Computed values

Crystal  Symmetry  Case  Functional  Result  experiment
AsSe2Te  P1, no. 1  -  hybrid DFT (HSE06)  calculated minimum direct energy gap 1.14 eV; calculated SOC-corrected band gap 1.01 eV  -
GeLi2O6Te  R3, no. 146  -  hybrid DFT (HSE06)  calculated minimum direct energy gap 5.47 eV; calculated SOC-corrected band gap 5.26 eV  band gap = 4.65 eV (powder, diffuse reflectance)
Cu7Ge  Fm-3m  (100) surface  DFT (r2SCAN)  surface energy σ 1.5 J m-2  -
CrO6PdSb  P42nm, no. 102  -  r²SCAN+U  K0 223 GPa  -